wurtzite gallium(III) phosphide by AM05 -> V/N 20.1 Å³ per atom; vs experiment: GaP (F-43m): volume = 20.24 Å³/atom (diffraction)
tetragonal C1 Cr1 N2 Nb3 in I4mm, tetragonal, at 6 GPa by AM05 -> density of electronic states g(E) within roughly 0.2 eV on either side of the Fermi level 0.586 states/eV per atom, DOS spin polarization near E_F 20.57 %, highest spin magnetic moment among all atomic sites 1.851 μ_B
In2AlAs3 in P-3m1 by PET-OMat-S (machine-learned potential) -> stiffness matrix element C44 25.64 GPa, Hill-averaged Poisson ratio 0.348, polycrystalline longitudinal elastic wave velocity v_l 3.869 km/s, v_t (polycrystal) 1.870 km/s, Θ_D (elastic) 223.2 K
orthorhombic aluminium tantalate (AlTaO4) in Pbcn, orthorhombic, under biaxial strain of +0.5% in the (001) plane by PBEsol -> longest Al–neighbour distance in the first coordination sphere 1.928 Å, strain along the (001) plane normal -0.428 %
Ti3C2Si in P63/mmc by PBEsol -> formation energy per atom -0.93 eV per atom
GaInNSb in P4/mmm by PBEsol (remark: without LO-TO splitting) -> maximum zone-center phonon frequency (no LO-TO splitting) 262 cm^-1
Mo1 Re1 S1 Se3, sheet by PBE+SOC -> computed band gap 0.00 eV
rhombohedral Sb1 Si1 Sr1 in R3, rhombohedral by PBEsol -> formation energy per atom -0.37 eV per atom
rhombohedral Ru-Pd compound RuPd in R-3m, rhombohedral by revTPSS (remark: doubtful: it includes the strain energy of another functional's geometry) -> formation energy per atom 0.23 eV per atom
tetragonal lead tin titanium oxide Pb3SnTi2O9 in P4mm, tetragonal by PBE -> CBM effective mass 0.52 mₑ
tetragonal yttrium iron silicide YFe2Si2 in I4/mmm, tetragonal, under biaxial strain of +2% in the (001) plane by PBEsol -> computed band gap 0.00 eV
4H-silicon carbide in P6_3mc, hexagonal, biaxially strained by -2.4% in the (0001) plane, cell otherwise fixed by EDIP (force field) -> E(ε) − E(0) 21.42 meV atom⁻¹, direction-averaged in-plane stress σ_ip (positive for tension) -14.22 GPa
MnTiO3 in R3c by PBEsol (remark: doubtful) -> harmonic mean of the directional hole effective masses 4.395 mₑ
hexagonal Ag3 Ge1 La3 Si2 in P-6, hexagonal, biaxially strained by +1% in the (0001) plane, cell otherwise fixed by r2SCAN (remark: doubtful) -> density of electronic states g(E) within roughly 0.2 eV on either side of the Fermi level 0.105 states/eV per atom
monoclinic rubidium iron zirconium fluoride Rb2Fe3ZrF12 in C2/m, monoclinic by PBE+U -> V/N 18.0 Å³ per atom
monoclinic cobalt platinum nickel silicide Co3PtNi4Si4 in Pm, monoclinic by PBE -> a-axis lattice constant 5.052 Å, length of lattice vector b 3.731 Å, unit-cell edge length c 7.262 Å, ρ_calc 8.724 g/cc, mean nearest-neighbour (NN) spacing 2.319 Å, conventional unit cell angle β 90.89 deg